orthorhombic WMo2VC4 [Pmm2, no. 25]
functional: r²SCAN
a-axis length: 2.891 Å
b-axis lattice constant: 5.568 Å
c: 5.015 Å
density ρ: 9.764 g/cm3
mean nearest-neighbour (NN) spacing: 2.163 Å

tetragonal PtAg8 [I4/mmm, no. 139]
functional: r²SCAN
remark: doubtful: the k-mesh, or the interpolation on it, may be too coarse
a-axis length: 8.670 Å
c: 4.062 Å

orthorhombic Sc3NiCu2 [Cmmm, no. 65], +1.5% biaxial strain in the (001) plane
functional: r²SCAN
a-axis length: 4.610 Å
b-axis lattice constant: 13.78 Å
c: 3.160 Å
density ρ: 5.307 g/cm3
mean nearest-neighbour (NN) spacing: 2.763 Å
shortest Cu nearest-neighbour distance: 2.790 Å

Pd2PtSn [P4/mmm]
functional: r²SCAN
a-axis length: 3.991 Å
c: 4.043 Å
density ρ: 13.58 g/cm3
mean nearest-neighbour (NN) spacing: 2.822 Å
shortest Pd nearest-neighbour distance: 2.822 Å
distance from Pd to its farthest first-shell neighbor: 2.841 Å

zircon-type LuPO4 [I41/amd], +1.5% uniaxial strain along [001]
functional: r²SCAN
a-axis length: 6.764 Å
c: 6.044 Å
density ρ: 6.484 g/cm3
mean nearest-neighbour (NN) spacing: 1.660 Å
shortest Lu nearest-neighbour distance: 2.250 Å
distance from Lu to its farthest first-shell neighbor: 2.373 Å
experimental value: unstrained LuPO4 (I41/amd): density 6.53 g/cm³; unstrained LuPO4 (zircon, I41/amd): a = 6.792, c = 5.954 Å

monoclinic Cu2HgGeTe2SSe [Cm, no. 8], +2.4% uniaxial strain along [001]
functional: r²SCAN
a-axis length: 8.363 Å
b-axis lattice constant: 8.363 Å
c: 7.200 Å
density ρ: 6.299 g/cm3
mean nearest-neighbour (NN) spacing: 2.433 Å
shortest Ge nearest-neighbour distance: 2.301 Å

NiAs-type SnCu, +2% biaxial strain in the (0001) plane
functional: r²SCAN
a-axis length: 4.221 Å
c: 4.952 Å
density ρ: 7.921 g/cm3
mean nearest-neighbour (NN) spacing: 2.605 Å
shortest Sn nearest-neighbour distance: 2.734 Å
distance from Sn to its farthest first-shell neighbor: 2.734 Å
experimental value: unstrained SnCu (NiAs type, P63/mmc): a = 4.198, c = 5.096 Å (298 K)

orthorhombic Mg3CdO4 [Pmmm, no. 47]
functional: r²SCAN
a-axis length: 3.060 Å
b-axis lattice constant: 4.381 Å
c: 6.207 Å
density ρ: 4.976 g/cm3
mean nearest-neighbour (NN) spacing: 2.122 Å
shortest Mg nearest-neighbour distance: 2.065 Å

ferroelectric orthorhombic hafnium(IV) oxide, +2% biaxial strain in the (100) plane
functional: r²SCAN
a-axis length: 5.178 Å
b-axis lattice constant: 5.131 Å
c: 5.161 Å
density ρ: 10.20 g/cm3
mean nearest-neighbour (NN) spacing: 2.083 Å
shortest Hf nearest-neighbour distance: 2.055 Å
experimental value: unstrained HfO2 (tetragonal, P42/nmc): density 10010 kg/m³

alpha-hexaboron monoxide, at 4 GPa
functional: r²SCAN
a-axis length: 5.352 Å
c: 12.19 Å
density ρ: 2.664 g/cm3
mean nearest-neighbour (NN) spacing: 1.568 Å
shortest O nearest-neighbour distance: 1.484 Å
distance from O to its farthest first-shell neighbor: 1.484 Å
experimental value: B6O (B4C type, R-3m) at ambient pressure: density 2.64 g/cm³ (powder); B6O (R-3m) at ambient pressure: a = 5.386, c = 12.319 Å (diffraction)

trigonal Sc2GaN3 [P-3m1, no. 164], +0.5% biaxial strain in the (0001) plane
functional: r²SCAN
a-axis length: 3.159 Å
c: 7.540 Å
density ρ: 5.140 g/cm3
mean nearest-neighbour (NN) spacing: 2.203 Å
shortest N nearest-neighbour distance: 2.172 Å
distance from N to its farthest first-shell neighbor: 2.246 Å

Ti2Ru [P4/mmm]
functional: r²SCAN
a-axis length: 3.066 Å
c: 9.756 Å
density ρ: 7.127 g/cm3
mean nearest-neighbour (NN) spacing: 2.674 Å
minimum distance from Ru to any other atom: 2.636 Å